Calculated properties

vacancy-ordered double perovskite Cs2ZrBr6 / optB88-vdW / V/N: 35.7 Å³ per atom
NiAuSn (I4/mmm), uniaxial strain ε = -1.5% along [100] / HSE06 / V/N: 17.2 Å³ per atom
Pb3SeO4I2 (Amm2) / CAM-B3LYP / V/N: 22.8 Å³ per atom
ScHf4Ti (Amm2), under biaxial strain of +1.2% in the (100) plane / PBEsol / V/N: 21.2 Å³ per atom
AgTlGeBr6 (P312) / HSE06 / V/N: 34.5 Å³ per atom
Ba3Ca (P4/mmm) / WC / V/N: 49.5 Å³ per atom
WMo2Se2Te4 (P3m1), under biaxial strain of +2% in the (0001) plane / LDA / V/N: 23.8 Å³ per atom
BeAg2TiS4 (I-42m), -3% uniaxial strain along [100] / r2SCAN+rVV10 / V/N: 19.8 Å³ per atom
Ge2Si (Imma) / GFN1-xTB (tight binding) / V/N: 23.5 Å³ per atom
LaLuV2O8 (I-4m2) / PBEsol / V/N: 13.8 Å³ per atom
Ti2GaS (R3m) / SevenNet-l3i5 (machine-learned potential) / V/N: 16.1 Å³ per atom
NbW3 (Fm-3m) / r2SCAN / V/N: 16.3 Å³ per atom
CsC2O2 (C2/m), uniaxial strain ε = -1.2% along [010] / PBEsol / V/N: 18.6 Å³ per atom
SrCo2P2 (P3221) / HSE06 / V/N: 15.8 Å³ per atom [observed: SrCo2P2 (I4/mmm): volume = 16.71 Å³/atom (diffraction)]
Ca2LaNbO6 (R3) / mBEEF / V/N: 14.7 Å³ per atom
Mg2YSi2 (P4/mmm), under biaxial strain of -0.8% in the (001) plane / WC / V/N: 19.5 Å³ per atom
LiTiRhPb (F-43m), uniaxial strain ε = -0.5% along [001] / MS-B86bl / V/N: 16.1 Å³ per atom
CaBi (P63/mmc) / HSE06 / V/N: 34.9 Å³ per atom
Sr4Sb2O (I4mm), +2% uniaxial strain along [001] / SevenNet-0+D3(BJ) (machine-learned potential) / V/N: 30.0 Å³ per atom
Hf5CN4 (I4/m), 6 GPa / PET-MAD-S 1.6 (machine-learned potential) / V/N: 11.5 Å³ per atom
Cs2CoF6 (Fm-3m) / PBEsol (remark: doubtful) / V/N: 19.2 Å³ per atom [observed: volume = 19.68 Å³/atom (diffraction)]
NbIrCoAl (F-43m) / PET-OMat-S (machine-learned potential) / V/N: 14.6 Å³ per atom
Pd5Pt (P4/mmm) / WC / V/N: 14.6 Å³ per atom
Ti4Bi2Sb5As (Amm2), under biaxial strain of -1.2% in the (010) plane / r2SCAN / V/N: 21.4 Å³ per atom